First-principles data

Sr4AlGaTa2O12 in P4/m by PBE -> calculated energy band gap 3.0 eV
wurtzite MgTe in P63mc, (11-20) surface, 6.8 Å film by LDA -> calculated energy band gap 2.6 eV [experiment: bulk MgTe (β, wurtzite, P63mc): band gap 3.49 eV (direct)]
monoclinic Hf₂S₃Se in Cm, isolated sheet, 1 layer by HSE06 -> calculated energy band gap 1.6 eV
tetragonal V₂CoNiSi₂ in P-4m2 by PBE -> calculated energy band gap 0.0 eV
cubic MoOSe(0 0 1) in P2₁3, 11.1 Å film by r²SCAN (remark: doubtful: so small a gap may close between the k-points) -> calculated energy band gap 0.0 eV
rhombohedral MgZnO₂(11-20) in R3m, 9.7 Å film by HSE06@PBE -> calculated energy band gap 3.6 eV [experiment: MgZnO2 (alloy, P63mc): band gap 4.5 eV (film)]
cuprite (Cu₂O) by GW (G0W0 from LDA) -> calculated energy band gap 1.3 eV [experiment: band gap 2.06 eV (cuprite)]
GeBiSbSe4 in R3m by rSCAN -> calculated energy band gap 0.5 eV
Ru4GeP in P4mm by revTPSS -> calculated energy band gap 0.0 eV
chalcopyrite MgSiN2 in I-42d, (110) surface, 14.7 Å film by HSE06@PBE -> calculated energy band gap 4.1 eV [experiment: bulk MgSiN2 (wurtzite-type superstructure, orthorhombic, Pna21): band gap 5.6 eV (powder, X-ray absorption and emission spectroscopy)]
orthorhombic TiWO₅ in Pmn2₁ by HSE03 -> calculated energy band gap 2.2 eV
trigonal HgZnSe₂(11-20) in P3m1, 8.3 Å film by revPBE -> calculated energy band gap 1.4 eV